First-principles data

rhombohedral AgNi2Co2 (space group R-3m, #166)
functional: PBEsol
net spin moment: 0.92 μB per atom

MnFeTe2 (space group P-3m1)
functional: PBE
net spin moment: 1.17 μB per atom

L10 GaMn (space group P4/mmm, #123)
functional: WC
net spin moment: 1.24 μB per atom

cubic Fe2CoO4 (space group Fd-3m, #227), ε_biax = +0.5% in the (001) plane
functional: PBE
net spin moment: 0.71 μB per atom
measured: unstrained Fe2CoO4 (spinel, Fd-3m): saturation moment per atom 0.529 μB

trigonal PtVS2Se2 (space group P-3m1, #164)
functional: PBE
net spin moment: 0.18 μB per atom

CoZnOS (space group P3m1)
functional: SCAN
net spin moment: 0.75 μB per atom

monoclinic NiSO3F (space group P2_1/c, #14)
functional: PBE+U
net spin moment: 0.00 μB per atom

orthorhombic MnLaSi2 (space group Cmcm, #63), ε_biax = -2% in the (100) plane
functional: AM05
net spin moment: 0.43 μB per atom
measured: unstrained MnLaSi2 (Cmcm): saturation moment per atom 0.45 μB (powder, 4.2 K, magnetisation extrapolated to infinite field)

hexagonal ReWSe4 (space group P-6m2, #187)
functional: PBE+D3(BJ)
net spin moment: 0.06 μB per atom

MnSnBi (space group Fmmm), -2.25% biaxial strain in the (010) plane, other dimensions held
functional: r²SCAN
net spin moment: 1.09 μB per atom

tetragonal Ni3Pt3Fe2 (space group P4mm, #99), ε_biax = +1.5% in the (001) plane, all other strains zero
functional: PBEsol
net spin moment: 1.16 μB per atom

rhombohedral MnNaK3Cl6 (space group R-3c, #167), ferromagnetic (0001) planes stacked antiferromagnetically
functional: LDA
net spin moment: 0.00 μB per atom

orthorhombic TaFeS4 (space group Cmmm, #65), ε_biax = -0.5% in the (001) plane
functional: PBE
net spin moment: 0.00 μB per atom

monoclinic AlFeLi2O4 (space group Pc, #7)
functional: PBE+U
net spin moment: 0.62 μB per atom

MnTiO3 (space group R3c)
functional: PBEsol
net spin moment: 0.00 μB per atom

NiCrO4 (space group Cmcm), -0.5% uniaxial strain along [100]
functional: r²SCAN
net spin moment: 0.33 μB per atom

tetragonal MnNbN (space group I4_1md, #109)
functional: PBEsol
net spin moment: 0.00 μB per atom

orthorhombic V2TiHfO8 (space group Imm2, #44), ε_biax = +1.6% in the (001) plane
functional: LAK
net spin moment: 0.17 μB per atom

tetragonal PdFe2Ru (space group P4/mmm, #123)
functional: PBE
remark: doubtful
net spin moment: 0.00 μB per atom

EuNb2O6 (space group P4/mmm), -1% uniaxial strain along [001]
functional: PBEsol
net spin moment: 0.74 μB per atom

cubic perovskite FeBaO3, ε_biax = +1% in the (001) plane
functional: PBE
net spin moment: 0.70 μB per atom
measured: unstrained FeBaO3 (cubic perovskite, Pm-3m): saturation moment per atom 0.7 μB (powder, in a saturating field, magnetisation)

hexagonal Fe2Si (space group P6_3/mmc, #194)
functional: LDA
net spin moment: 0.72 μB per atom

MoReTe4 (space group P-6m2)
functional: PBE+D3(BJ)
net spin moment: 0.09 μB per atom

tetragonal RuHfBa2O6 (space group P4/mmm, #123), ε_biax = +1.6% in the (001) plane
functional: HSE03
remark: not the ground state; doubtful: the k-mesh, or the interpolation on it, may be too coarse
net spin moment: 0.21 μB per atom

trigonal VHfS4 (space group P-3m1, #164), ε_biax = -2% in the (0001) plane
functional: PBE+D3(BJ)
net spin moment: 0.16 μB per atom

monoclinic PtFeGe2 (space group P2_1, #4), ε_biax = +2.4% in the (001) plane
functional: WC
net spin moment: 0.00 μB per atom

Bi2CoTe4, 2D sheet
functional: PBEsol
net spin moment: 0.14 μB per atom

trigonal MnAs2O6 (space group P-31m, #162)
functional: PBE+U
net spin moment: 0.56 μB per atom

monoclinic Fe6Ru (space group C2/m, #12), ε_[010] = +1.5%, uniaxial
functional: LDA
net spin moment: 2.01 μB per atom

NbReSSe3 (space group P3m1)
functional: LDA
net spin moment: 0.00 μB per atom

cubic Cr4CdCoO8 (space group F-43m, #216), with the lattice vectors of CoZnCr4O8
functional: mBJ
net spin moment: 1.07 μB per atom

SmS (space group Fm-3m)
functional: PBEsol
net spin moment: 2.92 μB per atom